Calculated properties

| formula | symmetry | system | functional | computed band gap Eg [eV] | measured |
|---|---|---|---|---|---|
| 2H-InAgO2 | P63/mmc | - | HSE06 | 1.69 | InAgO2 (3-layer polytype, R-3m): band gap = 2.05 eV (powder, diffuse reflectance) |
| CaSiSeO6 | P312 | - | HSE06 | 5.33 | - |
| TiNb3Co7Cu | R3m | -4.5% uniaxial strain along [11-20], other dimensions held | r²SCAN | 0.00 | - |
| Nb3P4 | Immm | - | GGA-PBEsol | 0.00 | - |